MACE-MPA-0 (machine-learned potential) run on InAs (No. 205) finished: E_form = -0.1 eV/atom; vs measured: InAs (F-43m): formation enthalpy -13.5 kcal/mol (298 K)
WC run on Na2CdPb (No. 216) finished: E_form = -0.2 eV/atom
PBE run on NbReSi4 (No. 12) finished: E_form = -0.4 eV/atom
RPBE run on Mo2N (No. 166) (remark: doubtful: it includes the strain energy of another functional's geometry) finished: E_form = -0.2 eV/atom; vs measured: Mo2N (phase not stated): formation enthalpy -19.5 kcal/mol, or -0.282 eV/atom (298.15 K, combustion calorimetry)
PBEsol run on Ba4Sn2TiRuO12 (No. 139) finished: E_form = -2.4 eV/atom
PBEsol run on ordered AgAl0.5Ga0.5Te2 (No. 82) finished: E_form = -0.3 eV/atom
SevenNet-l3i5 (machine-learned potential) run on TiIrO4 (P21/c) finished: E_form = -1.8 eV/atom
PBEsol run on rock-salt AlAs (Fm-3m) finished: E_form = -0.2 eV/atom; vs measured: AlAs (cubic, F-43m): formation enthalpy -116.3 kJ/mol (298 K)
RPBE run on ferroelectric LiNbO3 (R3c) (remark: doubtful: it includes the strain energy of another functional's geometry) finished: E_form = -2.3 eV/atom; vs measured: formation enthalpy -1342 kJ/mol (rhombohedral, powder, 298 K, oxide melt solution calorimetry with thermochemical cycle)
r²SCAN run on fluorite CeO2 (remark: doubtful: it includes the strain energy of another functional's geometry) finished: E_form = -3.7 eV/atom; vs measured: formation enthalpy -1088.7 kJ/mol (cerianite, 298.15 K)
PET-OMat-S (machine-learned potential) run on GaN finished: E_form = -0.5 eV/atom; vs measured: formation enthalpy -130 kJ/mol, or -0.67 eV per atom (a quantity whose measured values have been debated)
LDA run on 2H-WTe2 (No. 194), free-standing 2D crystal, 1L (remark: doubtful: it includes the strain energy of another functional's geometry) finished: E_form = 0.0 eV/atom
LDA run on ScGaO3 (No. 12) (remark: doubtful: it includes the strain energy of another functional's geometry) finished: E_form = -3.0 eV/atom
PBEsol run on CoPtGeSi (No. 4) finished: E_form = -0.4 eV/atom
r2SCAN+rVV10 run on ordered Sn0.5Si0.375Ge0.125O2 (No. 71) finished: E_form = -2.2 eV/atom
MACE-MPA-0 (machine-learned potential) run on NbW (Cmmm) finished: E_form = 0.0 eV/atom